Calculated properties

At the r2SCAN level, TaNbO5 in #12 (under an applied pressure of 2 GPa) shows a first-shell O bond distance (max.) of 2.165 angstrom and a relative volume variation of -0.876 %. According to TPSS, ordered Sc0.25Al0.75N in #156 (under an applied pressure of 16 GPa) has an electron band mass of 0.87 mₑ. According to PBEsol, ordered CuIn0.5Al0.5O2 in #164 (biaxial ε∥ = +1%, (10-10) plane) has a volume of 12 Å^3/atom. According to r2SCAN, La5AgPb3 in P63/mcm (+2.4% biaxial strain in the (10-10) plane) (remark: doubtful) has a density of states within about 0.4 eV of the Fermi energy of 0.853 states/eV per atom. At the r2SCAN level, cubic SnTe shows a bulk elastic modulus of 44 GPa. As measured, it has a bulk modulus of 43.3 GPa (cubic, single crystal, 250 K, from single-crystal elastic constants). According to LDA, ScAl2InO6 in #146 has a calculated band gap of 3.5 eV. At the r2SCAN level, Na2TaNbO6 in R3 (+2% biaxial strain in the (0001) plane, other dimensions held) shows an energy relative to the unstrained structure of 8.456 meV atom⁻¹ and an average in-plane stress (tensile positive) of 5.627 GPa. At the PBEsol level, ZrSi5N8 in #6 (at the lattice parameters of GeSi5N8) shows an average nearest-neighbour interatomic distance of 1.721 angstrom and an avg. NN distance at the Zr site (4 neighbors) of 1.947 angstrom. According to r²SCAN+rVV10, rhombohedral LaAlO3 has a volume of 11 Å^3/atom. Experiment gives it a volume of 11.05 Å³/atom (diffraction). According to LDA, CsRbSnF6 in P-3m1 (P-3m1 order with 0% unlike pairs) has an energy relative to the P3m1 ordering of -3.835 meV atom⁻¹. At the r²SCAN+rVV10 level, Sr2HfGeO6 in #225 (remark: without LO-TO splitting) shows a highest optical phonon frequency at Γ of 861 cm-1. According to PBEsol, NbP in #109 (biaxial ε∥ = +1.5%, (100) plane) has a c of 11.45 angstrom, a density of 6.510 g/cm^3, an average nearest-neighbour interatomic distance of 2.530 angstrom, a distance from niobium to the closest atom in its first coordination shell of 2.526 angstrom, a first-shell Nb bond distance (max.) of 2.540 angstrom and a lattice strain Δd/d0 of the (100) planes of -1.324 %. Experimentally, unstrained NbP (tetragonal, I41md) has a density of 6.5 g/cm³ (298 K). Experimentally, unstrained NbP (β, NbAs type, I41md) has a = 3.334, c = 11.378 Å.